{"compound": "chalcopyrite MgSiAs2", "system": "Mn_Si defect, site fraction 1/8", "method": "HSE06", "computed largest eigenvalue gap in the neighborhood of the Fermi level [eV]": 1.137, "computed ε(lowest unoccupied) − ε(highest occupied) [eV]": 0.000, "total magnetic moment per cell [Bohr magnetons]": 3, "largest atomic spin magnetic moment [Bohr magnetons]": 3.933, "lab value": "undoped MgSiAs2 (I-42d): band gap 1.83 eV"}
{"compound": "InGa7Te2Se6", "space_group": "P1", "system": "neutral Se-on-Te antisite (next to 1 Ga and 2 In), 32-atom cell", "method": "HSE06+D3(BJ)", "computed largest eigenvalue gap in the neighborhood of the Fermi level [eV]": 1.035, "computed ε(lowest unoccupied) − ε(highest occupied) [eV]": 1.035}
{"compound": "Y2Zr2O7", "space_group": "C2/m", "system": "F_O defect (4-fold site), site fraction 1/21", "method": "mBJ", "computed largest eigenvalue gap in the neighborhood of the Fermi level [eV]": 3.882, "computed ε(lowest unoccupied) − ε(highest occupied) [eV]": 1.673}
{"compound": "CsSnGaF6", "space_group": "P1", "system": "neutral F vacancy (site 2 of 6), 27-atom cell", "method": "HISS", "remark": "doubtful", "computed largest eigenvalue gap in the neighborhood of the Fermi level [eV]": 2.558}
{"compound": "Al7As2Sb5", "space_group": "P1", "system": "As_Sb× defect (site 2 of 5), supercell size: 42 atoms", "method": "PBEsol", "computed largest eigenvalue gap in the neighborhood of the Fermi level [eV]": 0.379, "computed ε(lowest unoccupied) − ε(highest occupied) [eV]": 0.379}
{"compound": "high-pressure clinoenstatite (MgSiO3)", "space_group": "C2/c", "system": "C substituting for Si, 12.5% C", "method": "AM05", "computed largest eigenvalue gap in the neighborhood of the Fermi level [eV]": 4.884, "computed ε(lowest unoccupied) − ε(highest occupied) [eV]": 4.884, "lab value": "undoped MgSiO3 (enstatite, Pbca): band gap 8.8 eV (300 K, normal-incidence specular reflectance)"}
{"compound": "RbReO4", "space_group": "I4_1/a", "method": "PBEsol", "computed largest eigenvalue gap in the neighborhood of the Fermi level [eV]": 4.311, "computed ε(lowest unoccupied) − ε(highest occupied) [eV]": 4.311}
{"compound": "Ca4Al6O13", "space_group": "I-43m", "system": "Rh_Al defect, site fraction 1/12", "method": "HSE06", "remark": "doubtful", "computed largest eigenvalue gap in the neighborhood of the Fermi level [eV]": 2.532}
{"compound": "In8Te2Se3S3", "space_group": "Pm", "system": "V_S× defect (site 2 of 3), supercell size: 32 atoms", "method": "HSE06+D3(BJ)", "computed largest eigenvalue gap in the neighborhood of the Fermi level [eV]": 0.797, "computed ε(lowest unoccupied) − ε(highest occupied) [eV]": 0.797}
{"compound": "Ga6As5Sb", "space_group": "P3m1", "method": "HISS", "computed largest eigenvalue gap in the neighborhood of the Fermi level [eV]": 0.676, "computed ε(lowest unoccupied) − ε(highest occupied) [eV]": 0.676}
{"compound": "Y4Al2O9", "space_group": "P2_1/c", "system": "V_Al× defect (site 2 of 2), supercell size: 60 atoms", "method": "HSE06+SOC", "computed largest eigenvalue gap in the neighborhood of the Fermi level [eV]": 2.823, "computed ε(lowest unoccupied) − ε(highest occupied) [eV]": 2.391, "total magnetic moment per cell [Bohr magnetons]": 3, "largest atomic spin magnetic moment [Bohr magnetons]": 0.709, "max. abs. orbital moment on a single atom [Bohr magnetons]": 0.004}
{"compound": "MgPb3S4", "space_group": "C2/m", "system": "neutral Pb vacancy (site 3 of 3), 48-atom cell", "method": "PBEsol", "computed largest eigenvalue gap in the neighborhood of the Fermi level [eV]": 0.210, "computed ε(lowest unoccupied) − ε(highest occupied) [eV]": 0.000}
{"compound": "BaTiO3", "space_group": "Amm2", "method": "HSE06", "computed largest eigenvalue gap in the neighborhood of the Fermi level [eV]": 3.882, "computed ε(lowest unoccupied) − ε(highest occupied) [eV]": 3.882, "lab value": "BaTiO3 (tetragonal perovskite): band gap 3.2 eV (approximate value)"}
{"compound": "InGa7P5As3", "space_group": "Cm", "system": "V_As× defect (site 1 of 3), supercell size: 32 atoms", "method": "MS-B86bl", "computed largest eigenvalue gap in the neighborhood of the Fermi level [eV]": 0.204, "computed ε(lowest unoccupied) − ε(highest occupied) [eV]": 0.000}
{"compound": "Ag2ZnSnS4", "space_group": "I-42m", "method": "HISS", "computed largest eigenvalue gap in the neighborhood of the Fermi level [eV]": 1.827, "computed ε(lowest unoccupied) − ε(highest occupied) [eV]": 1.827}
{"compound": "Be3CdZn3S7", "space_group": "R3m", "system": "Zn_Be× defect (site 1 of 3), supercell size: 42 atoms", "method": "BEEF-vdW", "computed largest eigenvalue gap in the neighborhood of the Fermi level [eV]": 2.056, "computed ε(lowest unoccupied) − ε(highest occupied) [eV]": 2.056}
{"compound": "InGa2P2Sb", "space_group": "Cm", "system": "Sb_In× defect, supercell size: 36 atoms", "method": "B3LYP", "computed largest eigenvalue gap in the neighborhood of the Fermi level [eV]": 1.146, "computed ε(lowest unoccupied) − ε(highest occupied) [eV]": 1.146}
{"compound": "Mg2Zn5STe6", "space_group": "R3m", "method": "HSE06", "computed largest eigenvalue gap in the neighborhood of the Fermi level [eV]": 1.442, "computed ε(lowest unoccupied) − ε(highest occupied) [eV]": 1.442}
{"compound": "AsNbO4", "space_group": "Pc", "system": "neutral O vacancy (site 1 of 4), 24-atom cell", "method": "PBEsol", "remark": "doubtful", "computed largest eigenvalue gap in the neighborhood of the Fermi level [eV]": 1.380}
{"compound": "NaMgSb", "space_group": "P4/nmm", "method": "r2SCAN+D4", "computed largest eigenvalue gap in the neighborhood of the Fermi level [eV]": 1.488, "computed ε(lowest unoccupied) − ε(highest occupied) [eV]": 1.488}
{"compound": "FrAuSe", "space_group": "Cmcm", "system": "neutral Au vacancy, 24-atom cell", "method": "HSE06", "computed largest eigenvalue gap in the neighborhood of the Fermi level [eV]": 2.183, "computed ε(lowest unoccupied) − ε(highest occupied) [eV]": 0.000, "total magnetic moment per cell [Bohr magnetons]": 1, "largest atomic spin magnetic moment [Bohr magnetons]": 0.140}
{"compound": "LaSb5O12", "space_group": "R-3m", "system": "Bi_Sb defect (6-fold site), site fraction 1/10", "method": "HISS", "computed largest eigenvalue gap in the neighborhood of the Fermi level [eV]": 3.868, "computed ε(lowest unoccupied) − ε(highest occupied) [eV]": 3.868}
{"compound": "Li4OsH6", "space_group": "R-3c", "system": "Ir_Os defect, site fraction 1/4", "method": "optB88-vdW", "computed largest eigenvalue gap in the neighborhood of the Fermi level [eV]": 2.371, "computed ε(lowest unoccupied) − ε(highest occupied) [eV]": 0.000}
{"compound": "YInZnS3", "space_group": "Cmcm", "system": "Y_Zn× defect, supercell size: 36 atoms", "method": "r2SCAN+rVV10", "computed largest eigenvalue gap in the neighborhood of the Fermi level [eV]": 0.381, "computed ε(lowest unoccupied) − ε(highest occupied) [eV]": 0.274}
{"compound": "LiNbO3-type ZnSnO3", "space_group": "R3c", "system": "P_Zn defect, site fraction 1/8", "method": "HSE06", "computed largest eigenvalue gap in the neighborhood of the Fermi level [eV]": 1.669, "computed ε(lowest unoccupied) − ε(highest occupied) [eV]": 0.000, "lab value": "undoped ZnSnO3 (R3c): band gap 3.4 eV"}
{"compound": "Al8PAs5Sb2", "space_group": "Cm", "system": "Mg_Al defect (site 3 of 8), site fraction 1/24", "method": "PBEsol", "computed largest eigenvalue gap in the neighborhood of the Fermi level [eV]": 0.667, "computed ε(lowest unoccupied) − ε(highest occupied) [eV]": 0.000}
{"compound": "HPb2PF10", "space_group": "P-1", "system": "O_F defect (site 3 of 5), 5% O doping", "method": "DD-RSH-CAM", "remark": "doubtful", "computed largest eigenvalue gap in the neighborhood of the Fermi level [eV]": 6.583}
{"compound": "Rb2SrCdAs2", "space_group": "P-4m2", "method": "SOGGA", "computed largest eigenvalue gap in the neighborhood of the Fermi level [eV]": 0.454, "computed ε(lowest unoccupied) − ε(highest occupied) [eV]": 0.454}
{"compound": "CsKCd2P2", "space_group": "P-3m1", "system": "V_Cs× defect, supercell size: 24 atoms", "method": "HSE06", "computed largest eigenvalue gap in the neighborhood of the Fermi level [eV]": 1.091, "computed ε(lowest unoccupied) − ε(highest occupied) [eV]": 0.000}
{"compound": "Cu2CdGeTe4", "space_group": "I-42m", "system": "Sn substituting for Cd, 1 in 5", "method": "HSE06", "remark": "doubtful", "computed largest eigenvalue gap in the neighborhood of the Fermi level [eV]": 0.789, "computed ε(lowest unoccupied) − ε(highest occupied) [eV]": 0.789}
{"compound": "wurtzite MgTe", "space_group": "P63mc", "system": "Be substituting for Mg, 4.17% Be", "method": "OFR2", "computed largest eigenvalue gap in the neighborhood of the Fermi level [eV]": 2.748, "computed ε(lowest unoccupied) − ε(highest occupied) [eV]": 2.748, "lab value": "undoped MgTe (β, wurtzite, P63mc): band gap 3.49 eV (direct)"}
{"compound": "InGa7As3Sb5", "space_group": "Pm", "system": "P substituting for Sb (site 5 of 5), 1 in 10", "method": "PBE0", "remark": "doubtful", "computed largest eigenvalue gap in the neighborhood of the Fermi level [eV]": 0.802, "computed ε(lowest unoccupied) − ε(highest occupied) [eV]": 0.802}